Simulation summary

At the GGA-PBEsol level, monoclinic LiO3V [C2/c] (+1.5% [001] uniaxial strain) shows a calculated E_g^dir of 3.181 eV. In experiments on unstrained LiO3V (C2/c), the band gap is 3.1 eV (powder, 295 K, diffuse reflectance).
At the PBE+D3(BJ) level, S3Se5W4 [P3m1] shows a volume per atom of 18.9 A^3/atom.
According to LDA+U+SOC, Ba2O6TiZr [Fm-3m] ((110) biaxial strain, ε_∥ = +1.6%, ε_⊥ = 0) has a strain energy of 8.987 meV/atom and an average in-plane normal stress (+ tensile, − compressive) of 6.520 GPa.
At the GW (G0W0@PBE) level, Ba2ISb [P3m1] shows a calculated E_g^dir of 2.415 eV.
According to LDA, As3Ga2In [Pm] (Pm chemical order, 50% hetero-pairs) has a volume per atom of 24.0 A^3/atom.
According to GGA-PBEsol, CHf2N [R-3m] has a volume per atom of 11.8 A^3/atom.
According to r²SCAN, MoO9W2 [P4/mmm] (at a pressure of 2 GPa) has a (V − V_0)/V_0 of -0.794 %.
According to GGA-PBE, Pb3S2Se [I4/mmm] has an elastic stiffness constant C13 of 15.10 GPa, an elastic stiffness constant C33 of 120.6 GPa, an elastic stiffness constant C44 of 17.68 GPa, a Poisson's ratio from the Hill-averaged bulk and shear moduli of 0.263, a longitudinal sound speed in the polycrystalline material of 3.424 km/s and a transverse acoustic velocity v_T in polycrystalline form of 1.941 km/s.
At the PET-OMat-S (machine-learned potential) level, AsIn4PSb2 [R3m] shows an elastic stiffness constant C44 of 17.97 GPa, a Poisson's ratio from the Hill-averaged bulk and shear moduli of 0.294, an empirically estimated Vickers hardness of 3.035 GPa, a longitudinal sound speed in the polycrystalline material of 3.635 km/s, a transverse acoustic velocity v_T in polycrystalline form of 1.964 km/s and a θ_D from the mean sound velocity of 205.1 K.
At the PBE+D3(BJ) level, 1T-NbTe2 [P-3m1] (remark: without LO-TO splitting) shows a highest-frequency Γ mode without LO–TO splitting of 259 cm^-1. As measured, NbTe2 (monoclinic distorted 1T, C2/m) has a highest zone-centre phonon of 254.1 cm⁻¹ (Raman spectroscopy).
At the SevenNet-l3i5 (machine-learned potential) level, RbAlSiO4 [P63] shows a lowest optical phonon frequency at Γ (imaginary shown as negative) of 63.70 cm^-1.
At the r²SCAN level, AlAsGaIn2P3 [Cm] shows a lowest optical phonon frequency at Γ (imaginary shown as negative) of 53.13 cm^-1.
At the SevenNet-l3i5 (machine-learned potential) level, TiTaNbC3 [Pm] (+1.5% shear strain between [001] and [100]) shows a strain energy of 1.704 meV/atom and a stress in shear of 3.305 GPa.
At the PET-OMAD-S (machine-learned potential) level, CNVZr [R3m] shows a lowest optical phonon frequency at Γ (imaginary shown as negative) of 176.1 cm^-1.
At the GGA-PBEsol level, CoGe2Mn2Ni [P-6m2] shows a net magnetization of 0.91 μB/atom.
According to GFN1-xTB (tight binding), Ga3ScO6 [R3] has an elastic stiffness constant C44 of 34.27 GPa, a Poisson's ratio from the Hill-averaged bulk and shear moduli of 0.344, a longitudinal sound speed in the polycrystalline material of 5.674 km/s, a transverse acoustic velocity v_T in polycrystalline form of 2.767 km/s and a θ_D from the mean sound velocity of 428.5 K.
According to PBE+D3(BJ), Sb4Se3Te3 [P-1] (remark: doubtful: it relaxed to a cell whose proportions differ from the given one's by over 8%) has an E_f of -0.18 eV atom⁻¹.
At the LDA level, MoTe8W3 [P-6m2] shows a volume per atom of 23.8 A^3/atom.
At the GGA-PBEsol level, NbO6Pb2Sc [Amm2] shows a unit-cell parameter a of 8.030 Å, a unit cell dimension b of 5.792 Å, a unit-cell edge length c of 5.894 Å, a mass density of 7.854 g/cm3 and a ⟨d_NN⟩ of 2.030 Å.
According to optB88-vdW, AlAs3B2 [P-3m1] has a density of states within about 0.4 eV of the Fermi energy of 0.352 states/eV per atom.
According to GGA-PBEsol, cubic perovskite O3PbZr (remark: doubtful: it includes the strain energy of another functional's geometry) has an E_f of -2.50 eV atom⁻¹.
At the rSCAN level, Al2BaO6Sn [P4/mmm] (remark: doubtful: it includes the strain energy of another functional's geometry) shows an E_f of -2.52 eV atom⁻¹.
According to PET-OMat-S (machine-learned potential), C4HfSi3 [P3m1] has a Voigt–Reuss–Hill shear modulus of 61.26 GPa, an isotropic Young's modulus in the Voigt–Reuss–Hill (VRH) scheme of 164.9 GPa, an elastic stiffness constant C11 of 365.1 GPa, an elastic stiffness constant C12 of 86.79 GPa, an elastic stiffness constant C13 of 73.17 GPa and an elastic stiffness constant C33 of 411.6 GPa.
At the GGA-PBEsol level, Mn2FeCo [P4/mmm] shows an average band velocity magnitude at E_F of 2.428 10⁵ m/s, a spin polarization P close to the Fermi level of 75.03 % and a highest spin moment of any atom of 2.315 Bohr magnetons.